[r2SCAN] V2MoO8 [Pmmn]: high-frequency dielectric constant ε∞ = 5.51, min. optical phonon freq. = -104 1/cm, max. Gamma-point phonon frequency (incl. LO/TO splitting) = 1088 1/cm, maximum principal refractive index n_max = 2.55, largest principal value of Z*(V) = 7.15 e
[r2SCAN] CsCu2Br3 [Cmcm]: high-frequency dielectric constant ε∞ = 3.51, min. optical phonon freq. = -44 1/cm, max. Gamma-point phonon frequency (incl. LO/TO splitting) = 186 1/cm
[r2SCAN] In(SH)S [Pmn21]: high-frequency dielectric constant ε∞ = 6.68, lowest optical phonon frequency at Γ = 62 1/cm, max. Gamma-point phonon frequency (incl. LO/TO splitting) = 2270 1/cm, average frequency ω_avg of the polar lattice vibrations = 103 1/cm
[r2SCAN] orthorhombic perovskite TbScO3: high-frequency dielectric constant ε∞ = 4.39, min. optical phonon freq. = 82 1/cm, max. Gamma-point phonon frequency (incl. LO/TO splitting) = 694 1/cm, maximum principal refractive index n_max = 2.12, largest principal value of Z*(Sc) = 4.16 e [observed: electronic permittivity = 4.2 (single crystal, oscillator fit of polarized infrared reflectivity)]
[r2SCAN] BiThO3(IO3) [P21/c]: high-frequency dielectric constant ε∞ = 5.04
[r2SCAN] LiBe3GaS5 [P1]: high-frequency dielectric constant ε∞ = 4.93, lowest optical phonon frequency at Γ = 155 1/cm, max. Gamma-point phonon frequency (incl. LO/TO splitting) = 626 1/cm, average frequency ω_avg of the polar lattice vibrations = 329 1/cm
[r2SCAN] Rb2GeBr2Cl2 [Fmm2]: high-frequency dielectric constant ε∞ = 3.67
[r2SCAN] Zn2SiO4 [R-3]: high-frequency dielectric constant ε∞ = 2.97, lowest optical phonon frequency at Γ = 75 1/cm, max. Gamma-point phonon frequency (incl. LO/TO splitting) = 1005 1/cm
[r2SCAN] Cs2NaGaF6 [R-3m]: high-frequency dielectric constant ε∞ = 2.24
[r2SCAN] LiSH [Ama2]: high-frequency dielectric constant ε∞ = 2.98, lowest optical phonon frequency at Γ = 134 1/cm, max. Gamma-point phonon frequency (incl. LO/TO splitting) = 2660 1/cm, average frequency ω_avg of the polar lattice vibrations = 290 1/cm
[r2SCAN] Sr2AsI [R-3m]: high-frequency dielectric constant ε∞ = 5.35
[r2SCAN] TlHCO2 [Cmcm]: high-frequency dielectric constant ε∞ = 3.33, lowest optical phonon frequency at Γ = -50 1/cm, max. Gamma-point phonon frequency (incl. LO/TO splitting) = 2901 1/cm
[r2SCAN] Cd2Ru(CN)6 [P-31m]: high-frequency dielectric constant ε∞ = 3.67
[r2SCAN] Li3BiBrCl5 [P1]: high-frequency dielectric constant ε∞ = 3.47, lowest optical phonon frequency at Γ = 62 1/cm, max. Gamma-point phonon frequency (incl. LO/TO splitting) = 346 1/cm, average frequency ω_avg of the polar lattice vibrations = 107 1/cm
[r2SCAN] Li2BeH4 [Pc]: high-frequency dielectric constant ε∞ = 2.91, lowest optical phonon frequency at Γ = 135 1/cm, max. Gamma-point phonon frequency (incl. LO/TO splitting) = 1806 1/cm, average frequency ω_avg of the polar lattice vibrations = 372 1/cm
[HSE06] NaMoO3F [C2/m]: high-frequency dielectric constant ε∞ = 2.75, lowest optical phonon frequency at Γ = 69 1/cm, max. Gamma-point phonon frequency (incl. LO/TO splitting) = 1066 1/cm
[r2SCAN] Cs2PoSe2 [Immm]: high-frequency dielectric constant ε∞ = 6.29, lowest optical phonon frequency at Γ = 31 1/cm, max. Gamma-point phonon frequency (incl. LO/TO splitting) = 167 1/cm, average frequency ω_avg of the polar lattice vibrations = 57 1/cm
[r2SCAN] MoSI [F-43m]: high-frequency dielectric constant ε∞ = 8.51, lowest optical phonon frequency at Γ = 87 1/cm, max. Gamma-point phonon frequency (incl. LO/TO splitting) = 451 1/cm, reciprocal effective permittivity for polarons (1/ε∞ − 1/ε0) = 0.0047
[PBEsol] Li5OBr3 [Immm]: high-frequency dielectric constant ε∞ = 3.53, lowest optical phonon frequency at Γ = 50 1/cm, max. Gamma-point phonon frequency (incl. LO/TO splitting) = 578 1/cm, average frequency ω_avg of the polar lattice vibrations = 88 1/cm
[r2SCAN] BeHfF6 [P1]: high-frequency dielectric constant ε∞ = 2.34, min. optical phonon freq. = 121 1/cm, max. Gamma-point phonon frequency (incl. LO/TO splitting) = 1006 1/cm, total hyperbolic bandwidth = 608 1/cm, ω_min of the polar optical modes = 121 1/cm
[r2SCAN] YScO3 [R3c]: high-frequency dielectric constant ε∞ = 4.17, lowest optical phonon frequency at Γ = 168 1/cm, max. Gamma-point phonon frequency (incl. LO/TO splitting) = 683 1/cm, average frequency ω_avg of the polar lattice vibrations = 298 1/cm
[r2SCAN] Tl2Se3 [C2/c]: high-frequency dielectric constant ε∞ = 13.79
[r2SCAN] BaLaAgCl6 [P3]: high-frequency dielectric constant ε∞ = 3.62
[r2SCAN] defect chalcopyrite CdIn2Se4: high-frequency dielectric constant ε∞ = 6.72
[r2SCAN] NaCu2NbS4 [P-42m]: high-frequency dielectric constant ε∞ = 4.39
[r2SCAN] Rb2Sr(CO3)2 [R-3m]: high-frequency dielectric constant ε∞ = 2.47, min. optical phonon freq. = 68 1/cm, max. Gamma-point phonon frequency (incl. LO/TO splitting) = 1531 1/cm, reciprocal effective permittivity for polarons (1/ε∞ − 1/ε0) = 0.249
[r2SCAN] LiSnN [P63mc]: high-frequency dielectric constant ε∞ = 8.55
[r2SCAN] Ra2YPaO6 [Fm-3m]: high-frequency dielectric constant ε∞ = 4.09, lowest optical phonon frequency at Γ = -98 1/cm, max. Gamma-point phonon frequency (incl. LO/TO splitting) = 758 1/cm
[r2SCAN] ordered Rb0.5Na0.5MgF3 [P4mm]: high-frequency dielectric constant ε∞ = 2.01, min. optical phonon freq. = 59 1/cm, max. Gamma-point phonon frequency (incl. LO/TO splitting) = 573 1/cm, reciprocal effective permittivity for polarons (1/ε∞ − 1/ε0) = 0.427
[r2SCAN] AgScMo2O8 [P-3m1]: high-frequency dielectric constant ε∞ = 3.72, lowest optical phonon frequency at Γ = -41 1/cm, max. Gamma-point phonon frequency (incl. LO/TO splitting) = 981 1/cm
[r2SCAN] LiCa2SiN3 [C2/c]: high-frequency dielectric constant ε∞ = 4.77, lowest optical phonon frequency at Γ = 63 1/cm, max. Gamma-point phonon frequency (incl. LO/TO splitting) = 980 1/cm, average frequency ω_avg of the polar lattice vibrations = 160 1/cm
[HSE06] Na2LiBN2 [I4/mmm]: high-frequency dielectric constant ε∞ = 3.24, lowest optical phonon frequency at Γ = 180 1/cm, max. Gamma-point phonon frequency (incl. LO/TO splitting) = 1794 1/cm